Calculated properties

PBEsol run on monoclinic O6 Ti2 Zr1 [C2], -1.5% (100) biaxial strain finished: cell volume per atom = 20.4 Å³ per atom
r2SCAN run on In2PBr [R3m] (remark: doubtful: it includes the strain energy of another functional's geometry) finished: ΔHf = -0.36 eV/atom
TASK run on trigonal Li1 Na1 S2 [P3m1], +0.5% (0001) biaxial strain finished: hole effective mass (harmonic mean over directions) = 1.301 m_0
PBEsol run on TiSiO4 [F-43m], +1.5% biaxial strain in the (001) plane finished: E(ε) − E(0) = 2.385 meV per atom, mean in-plane stress (negative in compression) = 1.264 GPa
PBE run on alpha-NiS [P63/mmc] finished: cell volume per atom = 13.4 Å³ per atom; vs lab value: volume = 13.60 Å³/atom (diffraction)
PBE run on CuAu-ordered InGaSb2, strained +5.4% in shear between [100] and [001] finished: computed electronic band gap = 0.00 eV; vs lab value: unstrained Ga0.5In0.5Sb (alloy, F-43m): band gap = 0.43 eV
r2SCAN run on trigonal Ge3 Si1 Sn2 [P3m1], -0.75% (0001) biaxial strain finished: cell volume per atom = 25.9 Å³ per atom
r²SCAN+D3(BJ)-ATM run on monoclinic zinc hexafluorostannate (ZnSnF6) [Pm], biaxially strained by +2% in the (100) plane, cell otherwise fixed finished: electron effective mass m* = 0.50 m_0
PET-OMat-S (machine-learned potential) run on YAlN2 [P-6m2] finished: cell volume per atom = 14.2 Å³ per atom
LDA run on tetragonal Cl6 Na1 Pb2 Rb1 [P4/mmm] finished: ΔHf = -1.44 eV/atom
PBE run on monoclinic As2 Ga1 In2 P1 [Cm] (remark: doubtful: it includes the strain energy of another functional's geometry) finished: ΔHf = -0.27 eV/atom
LDA run on Ba3W2O9 [R-3c] finished: computed minimum vertical band gap = 3.483 eV
PBEsol run on Si3C2Ge [I-4m2], -4.5% biaxial strain in the (001) plane, other dimensions held finished: average distance from each atom to its closest neighbor = 1.923 Å, shortest Si–X distance (X in the first shell) = 1.847 Å, distance from Si to its farthest first-shell neighbor = 1.869 Å
r2SCAN run on NaLaZr2O6 [Fm-3m] finished: cell volume per atom = 14.0 Å³ per atom
PBE run on Al8As5Sb3 [Cm], on the lattice of Ga8As5Sb3 finished: computed electronic band gap = 0.62 eV
PET-OMAD-S+D3(BJ) (machine-learned potential) run on InTe [P63/mmc] finished: ΔHf = -0.20 eV/atom; vs lab value: InTe (I4/mcm): formation enthalpy = -17.2 kcal/mol (298 K)
SevenNet-0 (machine-learned potential) run on Ge1 S1 Se1, two-dimensional (2D) nanosheet (remark: without LO-TO splitting) finished: highest Γ-point phonon frequency = 311 cm-1
MACE-MPA-0 (machine-learned potential) run on tetragonal As1 Ba1 Ni2 P1 [P4mm], uniaxial [110] strain of -1.6% finished: cell volume per atom = 19.2 Å³ per atom
RPBE run on orthorhombic Si4 Ta1 Ti3 [Pmmm], at p = 3 GPa finished: computed electronic band gap = 0.00 eV
PET-OMAD-S (machine-learned potential) run on monoclinic As2 Li1 Na1 Se4 [Cm], uniaxial [010] strain of -1% finished: cell volume per atom = 22.3 Å³ per atom
PBEsol run on cubic Co3 Mo1 [Pm-3m] finished: DOS near EF (about ±0.2 eV) = 0.856 states/eV per atom, Fermi velocity averaged over the Fermi surface = 2.391 10⁵ m/s, spin polarization P close to the Fermi level = -4.09 %, maximum local spin moment = 0.204 Bohr magnetons
PBE+D3(BJ) run on trigonal niobium disulfide (NbS2) [P-3m1] (remark: without LO-TO splitting) finished: highest Γ-point phonon frequency = 406 cm-1; vs lab value: NbS2 (3-layer polytype, R3m): highest zone-centre phonon = 450 cm⁻¹ (Raman spectroscopy)
PET-OMat-S (machine-learned potential) run on Fe6CoPdNi2 [P4mm], -3% uniaxial strain along [100] finished: cell volume per atom = 11.9 Å³ per atom
SevenNet-l3i5 (machine-learned potential) run on hexagonal Ca1 Ga2 [P63/mmc] finished: maximum phonon frequency at Γ (simulation cell) = 203.9 cm-1
r2SCAN run on tetragonal K1 Nb2 O6 Rb1 [P4/mmm], uniaxial [001] strain of -0.8% finished: cell parameter a = 5.691 Å, c = 3.986 Å, volumetric mass density = 5.227 g/cm3, average distance from each atom to its closest neighbor = 2.168 Å, shortest Rb–X distance (X in the first shell) = 2.845 Å, distance from Rb to its farthest first-shell neighbor = 2.846 Å
LDA (VWN) run on monoclinic Si6 V1 W2 [C2/m] finished: DOS near EF (about ±0.2 eV) = 0.310 states/eV per atom
rev-vdW-DF2 run on monoclinic Ge4 Se3 Te1 [Pm] finished: computed electronic band gap = 0.43 eV
PBEsol run on tetragonal La1 Ru1 Si1 [P4/nmm], -1.5% (001) biaxial strain finished: lowest zone-center optical phonon frequency (negative if imaginary) = 99.74 cm-1
PBE+U run on orthorhombic Cr2 O5 Tl1 [Pmn21] finished: magnetic moment per atom = 0.00 Bohr magnetons per atom
LDA run on hexagonal C2 Si1 Ta1 [P63mc] finished: ΔHf = 0.11 eV/atom
PBE run on cubic As4 Si3 [P-43m], in the Ge3As4 lattice finished: bulk modulus B0 = 40 GPa
PBEsol run on mercuric iodide (HgI2), two-dimensional (2D) nanosheet finished: ionisation energy = 6.15 eV